DFT results

crystal	symmetry	system	theory	remark	result	measured
t-ZrO2	-	La substituting for Zr (LaZr), 1 in 8	LDA	-	calculated largest gap near EF 4.001 eV; calculated energy gap between occupied and unoccupied states 0.000 eV	undoped ZrO2 (tetragonal, P42/nmc): band gap 5.8 eV
Ag3 Sn1	-	(100) film, about 7 Å thick, with Pd for the outermost Ag	GGA-PBEsol	doubtful	density of states N(E) averaged over approximately EF ± 0.2 eV 0.369 states/eV per atom	-
RuNi	P4/mmm	-	GGA-PBEsol	doubtful: it includes the strain energy of another functional's geometry	E_f 0.19 eV/atom	-
rhombohedral ordered ZnS0.5Se0.5	R3m, rhombohedral	-	GGA-PBEsol	-	volume 20.8 Å3/atom	-
monoclinic Ag2 Li2 Sc1	C2/m, monoclinic	-	PET-OMAD-S (machine-learned potential)	-	lowest ω_opt(Γ) (< 0 if imaginary) 103.8 1/cm	-
Pt2Mo-type VNi2 (001)	-	3.7 Å film	r²SCAN	doubtful: it includes the strain energy of another functional's geometry	surface energy 2.99 J m⁻²	-
sinoite (Si2N2O)	-	(010) face, 8.3 Å film	HSE	-	calculated lowest direct band-gap energy E_dir 4.563 eV	-
trigonal ordered Ga0.5Al0.5N (11-20)	P3m1, trigonal	7.9 Å film	GGA-PBEsol	-	ionisation energy 5.74 eV	-
K2S	Fm-3m	(111) surface, 4.2 Å film	HSE06@PBE	-	conduction band minimum below the vacuum level 1.08 eV	-
triclinic ordered Sn0.0625Ge0.3125Si0.625	P1, triclinic	-	AM05	-	E_f 0.04 eV/atom	-
body-centered cubic Mo (110)	-	15.6 Å film	r²SCAN	-	surface energy 3.10 J m⁻²	Mo (bcc, Im-3m): mean surface energy 2.2 J/m²
monoclinic Al1 Ga2 In3 Se6	Cm, monoclinic	-	LDA	-	electron effective mass m* 0.19 m0	-
monoclinic ordered InGa0.5Al0.5O3	Cm, monoclinic	Sn substituting for In (SnIn) (4-fold site), 1 in 6	GGA-PBEsol	-	cell parameter a 12.11 Å; b-axis lattice constant 3.132 Å; length of lattice vector c 6.465 Å; average distance from the impurity site to the 4 nearest atoms 2.016 Å; volumetric strain based on volume per atom 0.662 %	-
NbWS2Se2	P-6m2	Mo substituting for W, 1 in 4	GFN1-xTB (tight binding)	-	density of states N(E) averaged over approximately EF ± 0.4 eV 0.573 states/eV per atom	-
BCT-ZnO	-	neutral missing O atom (VO), under +3% of biaxial strain in the (001) plane, 32-atom cell, O-rich	PBE+D3	doubtful: it includes the strain energy of another functional's geometry	formation energy 3.67 eV	-
orthorhombic I2 S1 Sb2 Se1	Pmn21, orthorhombic	neutral missing Sb atom (VSb) (5-fold site), 24-atom cell, from the pure elements	LDA	doubtful: it includes the strain energy of another functional's geometry	formation energy 2.72 eV	-
orthorhombic Ge2 Si1	Pmn21, orthorhombic	-	GGA-PBE	-	volume 22.7 Å3/atom	-
BiSbSn2O7	Imma	-	SevenNet-0 (machine-learned potential)	-	Hill shear modulus 65.49 GPa; isotropic Young's modulus in the Voigt–Reuss–Hill (VRH) scheme 172.2 GPa; highest zone-center phonon frequency of the computed cell 659.5 1/cm; Poisson's ratio (Hill) 0.315; longitudinal wave velocity of the polycrystalline aggregate 5.715 km s⁻¹; aggregate shear-wave velocity VS 2.970 km s⁻¹	-
tetragonal C3 Hf2 Ta1 (001)	I4/mmm, tetragonal	13.7 Å film	GGA-PBE	-	density of states N(E) averaged over approximately EF ± 0.2 eV 0.183 states/eV per atom	-
orthorhombic ordered Hf0.5Ti0.5Si	Pmc21, orthorhombic	neutral missing Ti atom (VTi), 32-atom cell, from the pure elements	PET-OMat-S (machine-learned potential)	-	formation energy 3.22 eV	-
NiAs-type CrSb (11-20)	-	8.0 Å film	GGA-PBE	-	mean nearest-neighbour distance 2.699 Å; distance between the top and bottom atomic planes of the slab 6.298 Å; closest atom–atom distance 2.682 Å	-
rhombohedral ordered AlIn0.5Ga0.5O3	R3, rhombohedral	-	GGA-PBE	-	electron effective mass m* 0.29 m0	-
rhombohedral Cu1 In1 Se2 (11-20)	R3m, rhombohedral	6.1 Å film	GGA-PBE	-	surface energy 0.30 J m⁻²	-
trigonal Mg3 P2	P-3m1, trigonal	-	GGA-PBEsol	-	volume 19.2 Å3/atom	Mg3 P2 (Pn-3m): volume 20.75 Å³/atom (diffraction)
orthorhombic Ge1 Hf1 Te4 (110)	Cmc21, orthorhombic	3.8 Å film	r²SCAN	-	conduction band minimum below the vacuum level 3.76 eV	-
NiAl5	P2/m	(001) surface, 19.4 Å film	LDA	doubtful: it includes the strain energy of another functional's geometry	surface energy 0.92 J m⁻²	-
FeB-type TiSi (001)	-	5.0 Å film	GGA-PBEsol	-	E_vac − EF 4.36 eV	-
triclinic ordered Si1.5Ge0.5N2O	P1, triclinic	-	GGA-PBE	doubtful: it includes the strain energy of another functional's geometry	ΔH_mix relative to Si2N2O (Cmc21) and Ge2N2O (Cmc21) 3.211 meV/atom	-
Bi1 Sb1 Te3	-	neutral Te on the Bi site (TeBi) in a sheet, 20-atom cell	GGA-PBEsol	doubtful	E_vac − EF 4.62 eV	-
fcc Ni (001)	-	3.5 Å film	LDA	-	magnetization M 0.72 Bohr magnetons per atom	-
monoclinic Ge10 Si1 Sn1	Pm, monoclinic	-	GFN1-xTB (tight binding)	-	density of states N(E) averaged over approximately EF ± 0.4 eV 0.078 states/eV per atom	-
Hf2Si3C5	Cm	Ta substituting for Hf (site 1 of 2), 1 in 6	GGA-PBE	doubtful: it relaxed to a cell whose proportions differ from the given one's by over 8%	total spin magnetic moment of the cell 0.747 Bohr magnetons; largest local spin magnetic moment μ_spin 0.120 Bohr magnetons	-